formula & symmetry & system & measured & theory & remark & result \\
\hline
monoclinic KBa$_{2}$ReO$_{6}$ & P2$_{1}$/c & - & - & r²SCAN & - & D$_{calc}$ 6.07 g/cm3; energy relative to the most stable decomposition products -28 meV atom⁻¹; atomisation energy per atom 5.43 eV per atom \\
monoclinic ScTaO$_{4}$ & P2$_{1}$/c & - & - & r2SCAN+rVV10 & - & B$_{0}$ 217 GPa \\
tetragonal Li$_{2}$CdSiSe$_{4}$ & P-42$_{1}$m & - & - & evGW0 & - & calculated E$_{gap}$ 3.78 eV \\
cubic GaV$_{4}$S$_{8}$ & - & - & band gap 0.26 eV (cubic lacunar spinel, single crystal, 300 K, infrared reflectivity) & HSE06 & - & calculated E$_{gap}$ 0.26 eV \\
Na6BaTi8O20 & R-3 & - & - & r2SCAN+U & - & shear modulus 39 GPa; modulus of elasticity 103 GPa \\
orthorhombic NbV$_{3}$C$_{2}$ & Imma & - & - & r²SCAN & - & D$_{calc}$ 6.30 g/cm3; energy relative to the most stable decomposition products 101 meV atom⁻¹; atomisation energy per atom 6.42 eV per atom; DOS at the Fermi level 0.65 per eV per atom \\
K3Ba70(BO3)24P23 & P-3 & - & - & r²SCAN & - & ΔH$_{f}$ -2.46 eV per atom \\
trirutile Al$_{2}$TeO$_{6}$ & - & - & - & r²SCAN & - & self-trapping energy for holes 0.06 eV; self-trapped hole (STH) level above E$_{v}$ 1.01 eV \\
(104) tetragonal NaNi$_{2}$Si$_{2}$ surface & I4/mmm & spin-restricted & - & r²SCAN & - & surface energy σ 1.09 J/m² \\
Nb3MoN6 & Pmc21 & - & - & r²SCAN & - & B$_{0}$ 330 GPa \\
(10-11) rhombohedral Co$_{3}$NiAlSi$_{3}$ surface & R3 & - & - & RPBE & - & energy of oxygen adsorption with the revised Perdew–Burke–Ernzerhof (RPBE) functional -0.41 eV; ΔE$_{ads}$(CO) at the RPBE level -1.99 eV; DFT-RPBE adsorption energy of atomic oxygen minus that of CO 1.58 eV \\
Sr3Y8CrF32 & P1 & - & - & r2SCAN0 & - & D$_{calc}$ 4.75 g/cm3 \\
tetragonal CuAl$_{3}$As$_{2}$Se$_{2}$ & P-4m2 & - & - & r²SCAN & - & atomic volume 22.2 Å3/atom \\
orthorhombic TiTa$_{6}$MoP$_{8}$ & Cmm2 & - & - & GGA-PBEsol & - & D$_{calc}$ 10.10 g/cm3; energy relative to the most stable decomposition products 6 meV atom⁻¹; DOS at the Fermi level 0.06 per eV per atom \\
tetragonal Ba$_{3}$Sr$_{2}$Sn$_{4}$O$_{13}$ & P4/mmm & - & - & HSE06 & - & calculated minimum direct band gap 3.24 eV; bandgap calculated with spin–orbit coupling (SOC) 2.90 eV \\
orthorhombic Mg$_{5}$N$_{3}$ & Cmcm & - & - & r2SCAN+rVV10 & the magnetic order is undecided & largest atom-resolved magnetic moment 0.11 Bohr magnetons; J$_{s}$ 0.08 T; absolute DOS spin polarization at E$_{F}$ 69 % \\
cubic Mo$_{3}$Co$_{2}$AsN & Fd-3m & neutral N monovacancy, μ_N at the N-rich limit & - & r²SCAN & - & E$_{f}$ 1.76 eV \\
rhombohedral PdTi$_{8}$As$_{4}$Te$_{8}$ & R-3m & - & - & r²SCAN & - & magnetic moment 0.00 μB per atom \\
orthorhombic K$_{6}$Na$_{3}$Al$_{3}$H$_{4}$F$_{14}$ & Immm & - & - & r²SCAN & - & calculated minimum direct band gap 6.70 eV \\
RbLi4Ti16Ga14Al4 & #123 & - & - & r2SCAN+rVV10 & - & mean specific surface energy of the Wulff polyhedron 0.40 J/m²; relative area of the most exposed facet family in the Wulff construction 83 %; flatness of the Wulff polyhedron 9.04; particle elongation (Gibbs–Wulff construction) 1; particle sphericity from the Wulff construction 0.46 \\
Sc8InSe6S6 & C2/m & - & - & r²SCAN & - & D$_{calc}$ 3.77 g/cm3; energy relative to the most stable decomposition products 41 meV atom⁻¹; atomisation energy per atom 5.16 eV per atom; DOS at the Fermi level 0.23 per eV per atom \\
NaCr4Ru(CO)20(C2HNF2)3(CN)F2 & #1 & - & - & r2SCAN+rVV10 & - & D$_{calc}$ 2.14 g/cm3; energy relative to the most stable decomposition products 509 meV atom⁻¹; atomisation energy per atom 5.46 eV per atom \\
orthorhombic ScMoO$_{4}$ & Pbcn & - & - & r2SCAN+U & - & ΔH$_{f}$ -2.79 eV per atom \\
monoclinic LaBr$_{2}$Cl & P2$_{1}$/m & - & - & r2SCAN+rVV10 & - & B$_{0}$ 35 GPa \\
B1 Pt4 Sm1 & P6/mmm & - & - & r²SCAN & 4f moments left out & magnetic moment 0.00 μB per atom \\
cubic TcFe$_{2}$Co & Fm-3m & - & - & r²SCAN & - & calculated E$_{gap}$ 0.00 eV \\
orthorhombic LiReO$_{4}$ & Cmcm & - & LiReO4 (P-1): volume 14.47 Å³/atom (diffraction) & HSE06 & - & atomic volume 14.2 Å3/atom \\
monoclinic SiO$_{2}$ & C2/m & - & SiO2 (phase not stated): density 2.65 g/cm³ (crystalline); SiO2 (α-tridymite): cohesive energy 6.3675 eV per atom (0 K) & r²SCAN & - & D$_{calc}$ 2.30 g/cm3; energy relative to the most stable decomposition products 26 meV atom⁻¹; atomisation energy per atom 6.44 eV per atom \\
rhombohedral Mg$_{2}$Hf$_{3}$N & R3m & - & - & r²SCAN & - & ΔH$_{f}$ -0.61 eV per atom \\
Na23In(CN2)12 & Cm & - & - & r²SCAN & - & atomic volume 13.1 Å3/atom \\
orthorhombic Cs$_{2}$AgNbS$_{4}$ & Fddd & - & - & r2SCAN+rVV10 & - & D$_{calc}$ 3.89 g/cm3; energy relative to the most stable decomposition products -35 meV atom⁻¹; atomisation energy per atom 4.19 eV per atom \\
(0001) trigonal Mg(OH)F surface & P-3m1 & against: CdTe & - & r2SCAN+rVV10 & - & depth of the valence band maximum below the vacuum level in semilocal DFT 8.74 eV; electron affinity E$_{ea}$ calculated with a semilocal XC functional 2.84 eV \\